First-principles data

[r2SCAN] Sr2AgO2I [R-3m]: average volume per atom = 25.0 Å^3/atom
[PBEsol] Ni2Cu2Sn3 [Amm2]: enthalpy of formation = 0.01 eV atom⁻¹
[SevenNet-0 (machine-learned potential)] Ta3Pd [Pm-3n]: G_VRH = 31.04 GPa, polycrystalline Young's modulus (Hill) = 88.54 GPa, elastic constant C11 = 279.9 GPa, elastic constant C12 = 160.0 GPa, elastic constant C44 = 19.32 GPa, ν_H = 0.426
[PET-MAD-S 1.6 (machine-learned potential)] ScSnH5 [Immm]: average volume per atom = 12.9 Å^3/atom
[PBEsol] Nb7W6O30 [P3]: DOS near E_F (about ±0.4 eV) = 0.414 states/eV per atom
[HSE06+D3(BJ)] Ti2PtSe6 [C2/m], at 4.5 GPa: average volume per atom = 19.2 Å^3/atom
[LDA] VPd3 [P6_3/mmc] (remark: doubtful): average volume per atom = 13.7 Å^3/atom [lab value: VPd3 (I4/mmm): volume = 14.34 Å³/atom (diffraction)]
[PBEsol] VNi2 [I4/mmm]: elastic constant C44 = 105.6 GPa
[PBEsol] ordered Mg0.8Zn0.2Te [R3m]: average volume per atom = 32.3 Å^3/atom
[HSE06+D3(BJ)] C17H22B10 [P-1], at 4 GPa: computed VBM–CBM gap = 2.34 eV
[HSE06] NaLuTe2 [P63/mmc]: computed VBM–CBM gap = 1.89 eV
[HSE06] Pd2NiSn4 [R-3m], +4.5% uniaxial strain along [1-100]: computed VBM–CBM gap = 0.00 eV
[LAK] ordered MgSe0.125Te0.875 [Pmm2]: computed VBM–CBM gap = 3.06 eV
[WC] ordered Rb0.5Li1.5S [C2/m]: computed minimum direct energy gap = 3.071 eV
[PBEsol] CeSF [P4/nmm], +1.5% biaxial strain in the (001) plane (remark: doubtful): DOS near E_F (about ±0.2 eV) = 2.498 states/eV per atom
[HSE06+D3] Ne [Im-3m], +3% biaxial strain in the (001) plane, other dimensions held: electron effective mass = 0.78 m_0 [lab value: unstrained Ne (solid, Fm-3m): electron mass = 0.5 m_e (from Wannier series of CH3I impurity, impurity exciton spectra)]